formula  space group  theory  remark  result  expt.
tetragonal Mn₃FePt₂  P4/mmm, #123  MACE-MPA-0 (machine-learned potential)  -  shear modulus (Hill average) 69.39 GPa; Young's modulus (Hill average) 183.3 GPa; elastic constant C11 220.6 GPa; elastic constant C12 118.6 GPa; elastic constant C13 162.6 GPa; elastic constant C33 220.5 GPa  -
cubic Li₂CdMg  F4̄3m, #216  PET-OMAD-S (machine-learned potential)  -  shear modulus (Hill average) 14.89 GPa; Young's modulus (Hill average) 38.68 GPa; elastic constant C11 38.65 GPa; elastic constant C12 28.73 GPa; elastic constant C44 29.80 GPa; Poisson's ratio (Hill average) 0.299  -
tetragonal NdZnIn₃  I4mm, #107  PET-OMat-S (machine-learned potential)  -  shear modulus (Hill average) 12.88 GPa; Young's modulus (Hill average) 35.75 GPa; elastic constant C11 62.00 GPa; elastic constant C12 50.75 GPa; elastic constant C13 43.16 GPa; elastic constant C33 82.23 GPa  -
Ba3V2O6  I4/mmm  MACE-MPA-0 (machine-learned potential)  -  shear modulus (Hill average) 32.81 GPa; Young's modulus (Hill average) 86.27 GPa; elastic constant C11 107.0 GPa; elastic constant C12 82.63 GPa; elastic constant C13 47.23 GPa; elastic constant C33 130.6 GPa  -
rhombohedral NbTa₂VC₃  R3m, #160  PET-OMat-S (machine-learned potential)  -  shear modulus (Hill average) 89.37 GPa; Young's modulus (Hill average) 239.3 GPa; elastic constant C11 447.3 GPa; elastic constant C12 139.9 GPa; elastic constant C13 158.8 GPa; elastic constant C33 421.6 GPa  -
tetragonal VMn₂Al₅  I4/mmm, #139  SevenNet-l3i5 (machine-learned potential)  -  shear modulus (Hill average) 44.03 GPa; Young's modulus (Hill average) 117.7 GPa; elastic constant C11 189.6 GPa; elastic constant C12 102.5 GPa; elastic constant C13 105.9 GPa; elastic constant C33 118.5 GPa  -
hexagonal LiI  P6₃/mmc, #194  PET-OMAD-S+D3(BJ) (machine-learned potential)  -  shear modulus (Hill average) 16.49 GPa; Young's modulus (Hill average) 40.58 GPa; Poisson's ratio (Hill average) 0.230; longitudinal speed of sound in a polycrystal 3.169 km/s; transverse speed of sound in a polycrystal 1.876 km/s; elastic Debye temperature 215.3 K  LiI (Fm-3m): Poisson's ratio = 0.264 (single crystal, 300 K), longitudinal speed of sound = 2.85 km/s (298 K), transverse speed of sound = 1.608 km/s (isotropic speed), Debye temperature = 200.5 K (calorimetric, low-temperature heat capacity); LiI (NaCl structure, Fm-3m): Young's modulus = 27.45 GPa (polycrystal, 298 K, Voigt-Reuss-Hill average of single-crystal constants, from single-crystal elastic constants); LiI (rock salt, Fm-3m): shear modulus = 10.89 GPa (single crystal, 295 K, Hill average of single-crystal constants, ultrasonic pulse)
Ag4SnSb  P4mm  SevenNet-l3i5 (machine-learned potential)  -  shear modulus (Hill average) 8.66 GPa; Young's modulus (Hill average) 24.92 GPa; elastic constant C11 78.04 GPa; elastic constant C12 62.31 GPa; elastic constant C13 59.24 GPa; elastic constant C33 94.41 GPa  -
triclinic PdO₂F₂  P1̄, #2  SevenNet-0+D3(BJ) (machine-learned potential)  -  shear modulus (Hill average) 13.03 GPa; Young's modulus (Hill average) 35.21 GPa; Poisson's ratio (Hill average) 0.351  -
monoclinic Sr₃Al₂Cd₄  C2/m, #12  PET-OMat-S (machine-learned potential)  -  shear modulus (Hill average) 16.96 GPa; Young's modulus (Hill average) 43.14 GPa; Poisson's ratio (Hill average) 0.272; longitudinal speed of sound in a polycrystal 3.333 km/s; transverse speed of sound in a polycrystal 1.866 km/s; elastic Debye temperature 201.2 K  -
KHF2  R-3m  DFT-PBEsol  -  shear modulus (Hill average) 5.33 GPa; Young's modulus (Hill average) 14.87 GPa; elastic constant C11 30.87 GPa; elastic constant C12 15.84 GPa; elastic constant C13 19.85 GPa  -
tetragonal Ni₅Au₂Sn  I4/mmm, #139  SevenNet-0 (machine-learned potential)  -  shear modulus (Hill average) 34.46 GPa; Young's modulus (Hill average) 95.90 GPa; elastic constant C11 191.8 GPa; elastic constant C12 121.9 GPa; elastic constant C13 136.7 GPa; elastic constant C33 156.0 GPa  -
hexagonal Zr₃PdNiCuAl₃  P6̄, #174  EAM (force field)  doubtful: it relaxed to a cell whose proportions differ from the given one's by over 8%  shear modulus (Hill average) 21.37 GPa; Young's modulus (Hill average) 60.48 GPa; elastic constant C11 134.5 GPa; elastic constant C12 101.9 GPa; elastic constant C13 115.2 GPa; elastic constant C33 137.7 GPa  -
orthorhombic Cd₃ZnSTeSe₂  Amm2, #38  DFT-PBEsol  -  shear modulus (Hill average) 16.30 GPa; Young's modulus (Hill average) 44.18 GPa; Poisson's ratio (Hill average) 0.355; longitudinal speed of sound in a polycrystal 3.633 km/s; transverse speed of sound in a polycrystal 1.722 km/s; elastic Debye temperature 191.8 K  -
AgGaTe2  I-42d  DFT-PBEsol  -  shear modulus (Hill average) 18.46 GPa; Young's modulus (Hill average) 49.32 GPa; elastic constant C11 66.77 GPa; elastic constant C12 42.40 GPa; elastic constant C13 42.37 GPa  -
trigonal BaMgAg₂Nb₂O₈  P3̄, #147  SevenNet-0 (machine-learned potential)  -  shear modulus (Hill average) 13.15 GPa; Young's modulus (Hill average) 37.20 GPa; elastic constant C11 102.8 GPa; elastic constant C12 81.08 GPa; elastic constant C13 47.66 GPa; elastic constant C33 98.81 GPa  -
Ti3VC3  Cmcm  GFN1-xTB (tight binding)  -  shear modulus (Hill average) 112.0 GPa; Young's modulus (Hill average) 288.5 GPa; Poisson's ratio (Hill average) 0.288; longitudinal speed of sound in a polycrystal 8.446 km/s; transverse speed of sound in a polycrystal 4.608 km/s; elastic Debye temperature 701.6 K  -
monoclinic Sn₃Ge₇Si₂  Cm, #8  PET-OMat-S (machine-learned potential)  -  shear modulus (Hill average) 33.88 GPa; Young's modulus (Hill average) 83.49 GPa; Poisson's ratio (Hill average) 0.232; Vickers hardness (empirical estimate) 5.116 GPa; longitudinal speed of sound in a polycrystal 4.465 km/s; transverse speed of sound in a polycrystal 2.638 km/s  -
hexagonal Rn  P6₃/mmc, #194  rVV10  -  shear modulus (Hill average) 3.28 GPa; Young's modulus (Hill average) 8.48 GPa; energy relative to the fcc structure -0.05 meV/atom; Poisson's ratio (Hill average) 0.291  -
CoPt7  Fm-3m  SevenNet-0 (machine-learned potential)  -  shear modulus (Hill average) 49.31 GPa; Young's modulus (Hill average) 138.3 GPa; elastic constant C11 269.7 GPa; elastic constant C12 218.5 GPa; elastic constant C44 76.32 GPa; Poisson's ratio (Hill average) 0.402  -
ZnBr3  C2  PET-OMat-S (machine-learned potential)  -  shear modulus (Hill average) 3.03 GPa; Young's modulus (Hill average) 7.09 GPa; Poisson's ratio (Hill average) 0.170; longitudinal speed of sound in a polycrystal 1.514 km/s; transverse speed of sound in a polycrystal 0.954 km/s; elastic Debye temperature 92.94 K  -
orthorhombic Sc₄AsTe₃  Cmmm, #65  PET-OMAD-S (machine-learned potential)  -  shear modulus (Hill average) 41.48 GPa; Young's modulus (Hill average) 104.5 GPa; Poisson's ratio (Hill average) 0.259; longitudinal speed of sound in a polycrystal 4.732 km/s; transverse speed of sound in a polycrystal 2.699 km/s; elastic Debye temperature 312.9 K  -
tetragonal VNi₈  I4/mmm, #139  PET-OMat-S (machine-learned potential)  -  shear modulus (Hill average) 92.40 GPa; Young's modulus (Hill average) 240.8 GPa; elastic constant C11 352.0 GPa; elastic constant C12 86.45 GPa; elastic constant C13 170.8 GPa; elastic constant C33 274.3 GPa  -
ScAl3N4  P-43m  PET-MAD-S 1.6 (machine-learned potential)  -  shear modulus (Hill average) 92.98 GPa; Young's modulus (Hill average) 238.2 GPa; elastic constant C11 255.0 GPa; elastic constant C12 144.7 GPa; elastic constant C44 131.9 GPa; Poisson's ratio (Hill average) 0.281  -